crystal & symmetry & case & method & remark & result & lab value \\
\hline
MoMg$_{3}$N$_{4}$ & Pmn2$_{1}$ & +0.75% equibiaxial strain in (010) & MS-B86bl & doubtful & directionally averaged hole effective mass (harmonic mean) 1.769 m_e & - \\
alpha-cristobalite GeO2 & P41212 & -2.4% uniaxial strain along [110] & GGA-PBEsol & - & volume 14.7 Å3/atom & unstrained GeO2 (P42/mnm): volume = 9.26 Å³/atom (diffraction) \\
Nb2Sn3S10 & C2/m & - & r²SCAN+D3(BJ) & - & min. Nb–1NN distance 2.307 Å; longest Nb–X distance (X = first-shell neighbor) 2.683 Å & - \\
corundum-type In2O3 & R-3c & +2.25% shear strain between [1-100] and [11-20] & HSE06 & - & electron effective mass m* 0.21 m_e & unstrained In2O3 (cubic, Ia-3): electron mass = 0.3 m_e \\
tetragonal TiCaO$_{3}$ & I4/mcm & +1.5% [110] uniaxial strain & r²SCAN & doubtful & electron effective mass m* 0.83 m_e & - \\
beta-tetrathiafulvalene (C$_{6}$H$_{4}$S$_{4}$) & - & at 1.5 GPa & r²SCAN+D3(BJ) & - & directionally averaged hole effective mass (harmonic mean) 1.962 m_e & - \\
Co2O3 & Ia-3 & on the lattice of Mn2O3 & AM05 & - & magnetic moment per atom 0.60 μB/atom & - \\
BiSr$_{2}$AsO$_{2}$Te$_{3}$ & Cm & - & mTASK & - & directionally averaged hole effective mass (harmonic mean) 0.247 m_e & - \\
RuTiO$_{3}$ & R3c & - & vdW-DF2 & - & volume 11.2 Å3/atom & - \\
MnCo2Pt9 & P4/mmm & - & r²SCAN & - & density of states within about 0.4 eV of the Fermi energy 0.746 states/eV per atom; spin polarization ratio near the Fermi energy -8.71 %; Hill-averaged shear modulus G$_{H}$ 95.64 GPa; aggregate Young's modulus Y (VRH) 253.1 GPa; C$_{11}$ 332.1 GPa; C$_{12}$ 197.8 GPa & - \\
InSc$_{2}$Se & R3m & - & optB88-vdW & - & density of states within about 0.2 eV of the Fermi energy 0.724 states/eV per atom; avg. Fermi velocity v$_{F}$ 3.095 10⁵ m/s & - \\
Zr4CoNi & I422 & - & r²SCAN & - & B$_{0}$ 122 GPa & - \\
PbBaSeTe & R3m & - & PET-MAD-S 1.6 (machine-learned potential) & - & C$_{44}$ 30.93 GPa; polycrystalline Poisson's ratio ν (Hill average) 0.272; polycrystalline longitudinal elastic wave velocity v$_{l}$ 3.218 km s⁻¹; transverse acoustic velocity v$_{T}$ in polycrystalline form 1.801 km s⁻¹; Debye temperature Θ$_{D}$ from the average sound velocity 180.9 K & - \\
PbSiGe$_{2}$ & Amm2 & - & MS1 & - & E$_{form}$ 0.22 eV/atom & - \\
Al$_{2}$Rh$_{3}$IrW$_{2}$ & Cmcm & - & PET-OMAD-S (machine-learned potential) & - & E$_{form}$ -0.60 eV/atom & - \\
LaMg$_{2}$SbO$_{6}$ & R3 & - & GGA-PBEsol & - & Debye temperature Θ$_{D}$ from the average sound velocity 484.6 K & - \\
Zn$_{10}$PtNi & Imm2 & - & r²SCAN & - & density of states within about 0.4 eV of the Fermi energy 0.272 states/eV per atom & - \\
LaYSbBi & R3m & - & r²SCAN & - & density of states within about 0.2 eV of the Fermi energy 0.106 states/eV per atom & - \\
HfTaSi & P-62m & - & optPBE-vdW & - & volume 17.8 Å3/atom & - \\
AlTe & C2/m & using the GaTe cell parameters & PBEsol+D3(BJ) & - & directionally averaged hole effective mass (harmonic mean) 0.467 m_e & - \\
GeMg$_{3}$O$_{4}$ & R-3m & - & r²SCAN & - & volume 10.2 Å3/atom & - \\
Si3Ge5O16 & P1 & at 6 GPa & GGA-PBEsol & - & calculated minimum direct band gap 4.113 eV & - \\
Y$_{2}$AsBi & P4/mmm & - & GGA-PBEsol & - & B$_{0}$ 69 GPa & - \\
Ni$_{2}$Co$_{2}$Fe$_{3}$Mn & Amm2 & at 5 GPa & GGA-PBEsol & doubtful & a 2.441 Å; lattice parameter b 9.768 Å; cell length c 6.957 Å; mass density 9.163 g/cm^3; mean distance to the closest neighbouring atom 2.409 Å; min. Fe–1NN distance 2.432 Å & - \\
γ-MoC & - & -0.75% equibiaxial strain in (0001) & r²SCAN & - & volume 10.2 Å3/atom & - \\
SnCd$_{4}$Se$_{5}$ & I4/mmm & - & r²SCAN & - & a 4.074 Å; cell length c 28.68 Å; mass density 6.719 g/cm^3; mean distance to the closest neighbouring atom 2.832 Å; min. Cd–1NN distance 2.812 Å; longest Cd–X distance (X = first-shell neighbor) 2.940 Å & - \\
Sn$_{3}$Ge$_{3}$Se$_{5}$Te & P4mm & (001) biaxial strain, ε$_{∥}$ = +1.6%, ε$_{⊥}$ = 0 & PET-OMat-S (machine-learned potential) & - & energy relative to the unstrained structure 5.095 meV per atom; average in-plane stress (tensile positive) 1.834 GPa & - \\
C$_{8}$H$_{20}$Cu$_{2}$I$_{2}$N$_{4}$S$_{4}$ & P-1 & at 0.5 GPa & LDA & doubtful & directionally averaged hole effective mass (harmonic mean) 5.491 m_e & - \\
SbTeSe$_{3}$ & P2$_{1}$/m & at 3 GPa & r²SCAN & doubtful: the cell's symmetry or starting geometry may have kept it from a lower structure & R at 589 nm 43.19 %; RI at 589 nm 3.151; Im(ñ) at 589 nm 2.226; RI at 193 nm 1.155; Im(ñ) at 193 nm 1.784 & - \\
Hg$_{2}$Pb$_{2}$MgTe$_{5}$ & Imm2 & - & r²SCAN & - & directionally averaged hole effective mass (harmonic mean) 0.623 m_e & - \\
Ni$_{3}$Pt$_{2}$Pd$_{3}$ & R3m & - & PET-OMat-S (machine-learned potential) & - & E$_{form}$ -0.01 eV/atom & - \\
CaB$_{2}$S$_{4}$ & I4/m & - & PET-MAD-S 1.6 (machine-learned potential) & - & C$_{44}$ 8.55 GPa; polycrystalline Poisson's ratio ν (Hill average) 0.271 & - \\